DFT results

Q: What does HSE06 give for AgBiMnTeO<sub>6</sub> [P2<sub>1</sub>]?
A: The ΔE<sub>f</sub> is -1.10 eV/atom.

Task: estimate the r²SCAN+rVV10 result for Mn<sub>2</sub>GeTe<sub>4</sub> olivine.
Answer: density ρ 5.73 g cm⁻³, formation energy ΔE<sub>cp</sub> relative to the most competing phases 36 meV atom⁻¹, atomisation energy per atom 3.32 eV/atom and total density of states (TDOS) at E<sub>F</sub> 0.11 per eV per atom

Task: estimate the r2SCAN result for the (20-1) face of CoTi<sub>2</sub>Se<sub>4</sub> [C2/m].
Answer: r²SCAN ΔE<sub>ads</sub>(H) 0.78 eV, OH adsorption energy using the regularized-restored SCAN (r²SCAN) functional -0.56 eV and E<sub>ads</sub>(H) − E<sub>ads</sub>(OH) (r²SCAN) 1.34 eV

Q: What does an estimate of Ce³⁺'s light (PBEsol ΔSCF and a learned potential's force constants, scaled to measurement) give for BaCaSiO<sub>4</sub> [P3] (remark: in a strongly distorted host)?
A: The estimated Ce³⁺ 5d→4f emission energy is 3.04 eV.

Task: estimate the r²SCAN+rVV10 result for CdIn2O2Br4 [P21/c].
Answer: density ρ 5.20 g cm⁻³, formation energy ΔE<sub>cp</sub> relative to the most competing phases 10 meV atom⁻¹ and atomisation energy per atom 3.37 eV/atom

Q: What does HSE06 give for Ga<sub>5</sub>Al<sub>4</sub>SbAs<sub>8</sub> [Imm2]?
A: The ΔE<sub>f</sub> is -0.49 eV/atom.

Task: estimate the r²SCAN+rVV10 result for PbZn6Ga8Se20 [I-4].
Answer: ΔE<sub>f</sub> -0.70 eV/atom

Q: What does r2SCAN give for RuP3O9 [P-1]?
A: The density ρ is 3.08 g cm⁻³, the formation energy ΔE<sub>cp</sub> relative to the most competing phases is -38 meV atom⁻¹ and the atomisation energy per atom is 5.22 eV/atom.

Task: estimate the r2SCAN result for MoTcGe<sub>2</sub>Si<sub>2</sub> [P2<sub>1</sub>/c].
Answer: density ρ 7.48 g cm⁻³, formation energy ΔE<sub>cp</sub> relative to the most competing phases 55 meV atom⁻¹, atomisation energy per atom 5.13 eV/atom and total density of states (TDOS) at E<sub>F</sub> 0.24 per eV per atom

Task: estimate the r2SCAN result for Ta<sub>14</sub>TlGa<sub>3</sub>SnC<sub>10</sub> [P3m1].
Answer: volume 13.6 Å3/atom

Q: What does r2SCAN give for CrHf2N4 [P63/mmc]?
A: The volume is 11.5 Å3/atom.

Q: What does r2SCAN give for the (11-21) surface of Nb12TlInSi4C6 [P-6]?
A: The surface formation energy is 2.05 J/m2.

Q: What does r²SCAN+U give for AgCu<sub>5</sub>Ge<sub>5</sub>BO<sub>18</sub> [P1]?
A: The shear elastic modulus is 27 GPa and the Young's modulus E is 71 GPa.

Q: What does PBEsol give for the (001) surface of ZnTa3S6 [P21/m]?
A: The surface formation energy is 0.40 J/m2.

Q: What does r2SCAN give for Li3InV2O8 [R3]?
A: The ΔE<sub>f</sub> is -2.39 eV/atom.

Task: estimate the PBEsol result for YGe [Pnma].
Answer: net magnetic moment μ 0.00 Bohr magnetons per atom

Q: What does PBEsol give for Ac<sub>6</sub>N<sub>5</sub>F [C2/m]?
A: The net magnetic moment μ is 0.00 Bohr magnetons per atom.

Task: estimate the r2SCAN result for the (100) face of LaSiO<sub>3</sub> [P2<sub>1</sub>/c] (remark: may be polar).
Answer: surface formation energy 1.75 J/m2

Task: estimate the r2SCAN result for SrCa<sub>2</sub>GeS<sub>4</sub> [P3<sub>1</sub>].
Answer: K<sub>0</sub> 50 GPa

Task: estimate the r²SCAN+rVV10 result for Sr<sub>10</sub>V<sub>6</sub>O<sub>25</sub> [P-6].
Answer: ΔE<sub>f</sub> -3.15 eV/atom

Task: estimate the r2SCAN result for Sc<sub>2</sub>Hf<sub>2</sub>C<sub>3</sub>Cl<sub>2</sub> [P-3m1].
Answer: density ρ 6.52 g cm⁻³, atomisation energy per atom 6.61 eV/atom and total density of states (TDOS) at E<sub>F</sub> 0.121 per eV per atom

Task: estimate the r²SCAN+U+rVV10 result for Ba<sub>6</sub>Fe<sub>7</sub>O<sub>16</sub>Cl [I-42d].
Answer: K<sub>0</sub> 84 GPa

Q: What does r2SCAN give for the (001) face of β-PdBi<sub>2</sub>?
A: The WF is 3.76 eV.

Q: What does r2SCAN give for the (11-3) face of LuTi<sub>8</sub>O<sub>6</sub> [P2/m]?
A: The WF is 3.23 eV.

In experiments on CoSb3 (phase not stated), the Young's modulus is 148 GPa (polycrystal, sample may contain pores or other defects). In experiments on CoSb3 (skutterudite, Im-3), the shear modulus is 60 GPa (298 K, 99% dense).
Q: What does r2SCAN give for CoSb3 [Pnnm]?
A: The shear elastic modulus is 38 GPa and the Young's modulus E is 96 GPa.

Q: What does HSE06 give for Ba2CdTi2O7 [P-421m]?
A: The net magnetic moment μ is 0.00 Bohr magnetons per atom.

Q: What does HSE06 give for Hf2GeSeS4 [P21/m]?
A: The calculated energy band gap is 1.04 eV.

Q: What does r2SCAN give for Ba<sub>3</sub>Rh<sub>2</sub>O<sub>9</sub> [R-3c]?
A: The shear elastic modulus is 35 GPa and the Young's modulus E is 93 GPa.

Task: estimate the the study of a defect (r²SCAN+rVV10, against HSE06's band edges) result for interstitial H in Na2LiSb [P63/mmc].
Answer: mid-gap defect formation energy in the most favourable chemical-potential limit 1.06 eV

Task: estimate the r²SCAN+U result for CaVSi<sub>2</sub>O<sub>6</sub> [C2/c].
Answer: density ρ 3.57 g cm⁻³ and formation energy ΔE<sub>cp</sub> relative to the most competing phases -10 meV atom⁻¹

Task: estimate the r2SCAN result for MnCoSn [P4/nmm].
Answer: ΔE<sub>f</sub> -0.05 eV/atom

Q: What does r2SCAN give for the (10-11) face of ScMo<sub>3</sub> [P3m1]?
A: The surface formation energy is 2.53 J/m2.